Compound, Symmetry, System, Theory, Remark, Result, measured
Ti4NbMo3N4, I4mm, -, SevenNet-l3i5 (machine-learned potential), -, formation energy -1.12 eV per atom, -
Ag₅Sr, "F4̄3m, cubic", external pressure of 2 GPa, HISS, without LO-TO splitting, highest zone-center phonon frequency 217 cm⁻¹, -
Cu3SbTeS3, R3m, -, DFT-PBEsol, -, density of states within about 0.4 eV of the Fermi level 0.458 states/eV per atom; shear modulus (Hill average) 16.66 GPa; Young's modulus (Hill average) 46.18 GPa; highest zone-centre vibration of the computed cell 291.8 cm⁻¹; energy of mixing from Cu3SbS4 and Cu3SbTe4 in the P-43m structure 32.83 meV/atom; Poisson's ratio (Hill average) 0.386, -
Pb3CdS2Se2, R3m, -, DFT-PBEsol, doubtful, lattice thermal conductivity across the c axis at 300 K 0.891 W/(m K), -
BrClO₂Sc₂, "P4mm, tetragonal", -, SOGGA, without LO-TO splitting, highest zone-center phonon frequency 610 cm⁻¹, -
O₂Te, "Pmc2₁, orthorhombic", -, r²SCAN+D3(BJ), -, highest zone-centre vibration of the computed cell 798.4 cm⁻¹, -
As₃B₂GaInSb, "Cm, monoclinic", -, r²SCAN-L, -, density of states within about 0.2 eV of the Fermi level 0.039 states/eV per atom, -
Hf₃Mo, "Immm, orthorhombic", -, PET-MAD-S 1.6 (machine-learned potential), without LO-TO splitting, highest zone-center phonon frequency 192 cm⁻¹, -
Ga₂InP₃, "I4̄m2, tetragonal", "+2.4% (001) biaxial strain, out-of-plane dimension fixed", DFT-r2SCAN, -, "energy relative to the unstrained cell 13.18 meV/atom; mean in-plane stress, positive in tension 3.917 GPa", -
PbSSeSn, "Cm, monoclinic", -, DFT-HSE06, -, theoretical smallest direct gap 1.330 eV; hole mass (harmonic mean over directions) 0.380 m_e, -
MgNiRuZr, "F4̄3m, cubic", lattice parameters set to ZrRuNiIn values, DFT-r2SCAN, -, "density of states within about 0.2 eV of the Fermi level 0.312 states/eV per atom; mean Fermi velocity 3.505 10⁵ m/s; resistivity times mean free path, ρλ (mean over directions) 32.60 10⁻¹⁶ Ω m²", -
RhNiMg2, P4/mmm, -, DFT-PBEsol, -, lowest optical phonon at the zone centre (negative if imaginary) 87.95 cm⁻¹, -
Co₃N, "P6̄m2, hexagonal", -, PET-OMat-S (machine-learned potential), without LO-TO splitting, highest zone-center phonon frequency 489 cm⁻¹, -
Ag₂BaS₂, "P3̄m1, trigonal", -, DFT-PBEsol, -, volume 22.8 Å³ per atom, volume = 23.97 Å³/atom (diffraction)
CsMgAgTe2, Cmme, -, DFT-PBEsol, -, transverse speed of sound in a polycrystal 1.236 km/s; elastic Debye temperature 126.2 K, -
In₂N₄ScY, "P2/m, monoclinic", +1.2% isotropic strain within the (001) plane, PET-OMat-S+D3(BJ) (machine-learned potential), -, "energy relative to the unstrained cell 4.159 meV/atom; mean in-plane stress, positive in tension 4.280 GPa", -